{"formula": "ReMo3S8", "sg": "#25", "case": "(010) biaxial strain, ε = +2%", "xc": "GFN1-xTB (tight binding)", "remark": "doubtful: it relaxed to a cell whose proportions differ from the given one's by over 8%", "volume [Å³ per atom]": 18.3}
{"formula": "B1 LaTe", "xc": "MACE-MPA-0 (machine-learned potential)", "bulk modulus [GPa]": 55, "observed": "bulk modulus = 60.6 GPa"}
{"formula": "alpha-Fe", "xc": "GGA-PBEsol", "density [g/cm³]": 8.562, "mean distance to the nearest neighbour [Å]": 2.414, "lattice constant a [Å]": 2.788, "mean distance from the Fe site to its 8 nearest neighbours [Å]": 2.414, "observed": "density = 7.86 g/cm³ (α (bcc)), a = 2.87 Å (298 K)"}
{"formula": "Al4Cu2CoIr", "sg": "#35", "case": "uniaxial [010] strain of +1.5%", "xc": "GGA-PBE", "longest distance from Co to its first shell of neighbours [Å]": 3.107, "mean transverse strain [%]": -0.324}
{"formula": "zinc blende AlP", "sg": "#216", "xc": "GW (G0W0@PBEsol)", "calculated band gap [eV]": 2.35, "observed": "band gap = 2.45 eV (300 K, indirect)"}
{"formula": "KRbInNaCl6", "sg": "F-43m", "xc": "r²SCAN", "volume [Å³ per atom]": 28.1}
{"formula": "HfLuMg6", "sg": "#187", "xc": "GGA-PBEsol", "density of states within about 0.2 eV of the Fermi level [states/eV per atom]": 0.627}
{"formula": "HfW2N3", "sg": "P2/m", "case": "at 10 GPa", "xc": "GGA-PBEsol", "volume [Å³ per atom]": 10.2}
{"formula": "AlFe2Mo", "sg": "#139", "case": "(001) biaxial strain, ε = +1.5%", "xc": "MACE-MPA-0 (machine-learned potential)", "remark": "doubtful", "energy relative to the unstrained cell [meV/atom]": 4.348, "mean in-plane stress, positive in tension [GPa]": 3.695}
{"formula": "Ni3MnF8", "sg": "#10", "case": "under biaxial strain of -2.4% in the (001) plane, other dimensions fixed", "xc": "GGA-PBEsol", "net magnetic moment [μB per atom]": 0.25}
{"formula": "Nb2LiNaO6", "sg": "#146", "case": "(11-20) biaxial strain, ε = +1.6%", "xc": "RPBE", "mean electron effective mass [electron masses]": 1.12}
{"formula": "ScVSi2", "sg": "Pmc21", "case": "+4.5% uniaxial strain along [001], other dimensions held", "xc": "WC", "density of states within about 0.2 eV of the Fermi level [states/eV per atom]": 0.435}
{"formula": "CaH2O2", "case": "nanosheet", "xc": "HSE06", "electron affinity [eV]": 0.88}
{"formula": "hexagonal LaBr3", "sg": "#176", "xc": "GGA-PBE", "remark": "without LO-TO splitting", "highest zone-center phonon frequency [cm⁻¹]": 148}
{"formula": "body-centered tetragonal In", "xc": "PW91", "calculated band gap [eV]": 0.00, "observed": "band gap = 0 eV (a metal, no gap)"}
{"formula": "InBN2", "sg": "#122", "xc": "GGA-PBE", "remark": "doubtful", "hole mass (harmonic mean over directions) [m_e]": 0.910}
{"formula": "VNbN2", "sg": "#25", "xc": "GGA-PBEsol", "density of states within about 0.2 eV of the Fermi level [states/eV per atom]": 0.140}
{"formula": "Pb2TeS", "sg": "#115", "xc": "GGA-PBEsol", "remark": "without LO-TO splitting", "highest zone-center phonon frequency [cm⁻¹]": 177}
{"formula": "Sn2SrCaO6", "sg": "#123", "case": "3 GPa", "xc": "HSE06@PBE", "calculated band gap [eV]": 3.64}
{"formula": "Zn4CdS5", "sg": "#160", "case": "(10-10) biaxial strain, ε = -1.2%", "xc": "MACE-MPA-0 (machine-learned potential)", "energy relative to the unstrained cell [meV/atom]": 2.212, "mean in-plane stress, positive in tension [GPa]": -1.393}
{"formula": "Sn4SiGe3", "sg": "Cm", "case": "-1.5% biaxial strain in the (001) plane", "xc": "PW91", "density of states within about 0.2 eV of the Fermi level [states/eV per atom]": 0.109, "energy relative to the unstrained cell [meV/atom]": 3.899, "mean in-plane stress, positive in tension [GPa]": -1.432}
{"formula": "anatase-type SnO2", "sg": "#141", "xc": "vdW-DF", "mean electron effective mass [electron masses]": 0.16, "observed": "SnO2 (rutile, P42/mnm): electron mass = 0.24 m_e"}
{"formula": "MoNb3S8", "sg": "#25", "case": "uniaxial [001] strain of +2%, laterally clamped", "xc": "GFN1-xTB (tight binding)", "remark": "doubtful: it relaxed to a cell whose proportions differ from the given one's by over 8%", "density of states within about 0.4 eV of the Fermi level [states/eV per atom]": 0.725, "energy relative to the unstrained cell [meV/atom]": 2.312, "uniaxial stress, positive in tension [GPa]": 1.982}
{"formula": "WNbCN", "sg": "#51", "xc": "GGA-PBEsol", "calculated band gap [eV]": 0.00}
{"formula": "CsBaSb4", "sg": "Pm", "case": "+1% biaxial strain in the (100) plane", "xc": "TPSS", "density of states within about 0.2 eV of the Fermi level [states/eV per atom]": 0.306}
{"formula": "WTaO4", "sg": "#113", "xc": "GGA-PBEsol", "density [g/cm³]": 10.40, "mean distance to the nearest neighbour [Å]": 1.994, "lattice constant a [Å]": 4.940, "lattice constant c [Å]": 5.610, "mean distance from the W site to its 6 nearest neighbours [Å]": 2.010}
{"formula": "HfF2I2", "sg": "#65", "xc": "PBE+D3(BJ)", "volume [Å³ per atom]": 30.9}
{"formula": "Cd4SSe2Te", "sg": "#156", "xc": "GGA-PBEsol", "bulk modulus [GPa]": 50}
{"formula": "Li2SbNbO6", "sg": "#146", "xc": "LDA", "formation energy [eV per atom]": -2.43}
{"formula": "MgMnTe2", "sg": "P-4m2", "case": "-1.2% uniaxial strain along [001]", "xc": "GGA-PBE", "mean transverse strain [%]": 0.489}
{"formula": "Pd2TiTe4Se2", "sg": "#156", "xc": "PBE+D3(BJ)", "volume [Å³ per atom]": 23.0}
{"formula": "LiAlSe2", "sg": "R-3m", "xc": "PET-OMat-S (machine-learned potential)", "lowest optical phonon at the zone centre (negative if imaginary) [cm⁻¹]": 97.07}